DFT results

At the TPSS level, WTiSn2Se8 (C2/m) (remark: doubtful: it includes the strain energy of another functional's geometry) shows a formation energy of -0.51 eV per atom.
According to DFT (PBEsol), La3Fe2O3P2 (I4/mmm) has a density of states within about 0.2 eV of the Fermi level of 0.380 states/eV per atom.
According to DFT (r2SCAN), Cs2Rb2Mg4Sb3As (I4mm) has an elastic Debye temperature of 182.6 K.
According to SevenNet-l3i5 (machine-learned potential), ZnRhCl6 (R-3) (remark: without LO-TO splitting) has a highest zone-center phonon of 318 cm⁻¹.
According to HSE03, rock-salt InP (Fm-3m) (+2.4% uniaxial strain along [110]) has a density of states within about 0.2 eV of the Fermi level of 0.458 states/eV per atom and a mean Fermi velocity of 7.732 10⁵ m/s.
According to r²SCAN+rVV10, Ga3B4N4P3 (R3m) (under 3 GPa pressure) has a change in volume of -2.658 %.
According to MACE-MPA-0 (machine-learned potential), TiCo2NiSi5 (P3m1) has a lowest optical phonon at the zone centre (negative if imaginary) of 69.64 cm⁻¹.
According to SCAN, full-Heusler VFe2Al (-1% isotropic strain within the (001) plane) has an energy relative to the unstrained cell of 4.233 meV/atom and a mean in-plane stress, positive in tension of -5.878 GPa.
At the DFT (r2SCAN) level, RuNi2Pt2Pd (P4/mmm) (-2% isotropic strain within the (001) plane) shows a magnetic moment of 0.41 μB per atom.
According to DFT (LDA), MgZnLa2In2 (Cmme) has a density of states within about 0.4 eV of the Fermi level of 0.966 states/eV per atom.
Experiment gives Ba2MnO3 (Cc) a volume of 17.88 Å³/atom (diffraction). At the PET-OMat-S (machine-learned potential) level, Ba2MnO3 (P-3m1) shows a volume of 18.0 Å³ per atom.
According to hybrid DFT (HSE06), FeB-type HfSi (Pnma) has a density of states within about 0.4 eV of the Fermi level of 0.205 states/eV per atom, a shear modulus (Hill average) of 106.0 GPa, a Young's modulus (Hill average) of 260.4 GPa, a Poisson's ratio (Hill average) of 0.228, a longitudinal speed of sound in a polycrystal of 5.458 km/s and a transverse speed of sound in a polycrystal of 3.241 km/s.
According to DFT (PBEsol), La2HfRh4Sn3 (P-4m2) has a volume of 21.2 Å³ per atom.
At the rVV10 level, C2H12Al2N2 (P2_1/c) shows a formation energy of -0.18 eV per atom.
At the DFT (r2SCAN) level, KRhF6 (R-3) (-1% isotropic strain within the (10-10) plane) shows a magnetic moment of 0.25 μB per atom.
According to DFT (PBEsol), Mn16SnGe (C2/m) has a volume of 11.1 Å³ per atom.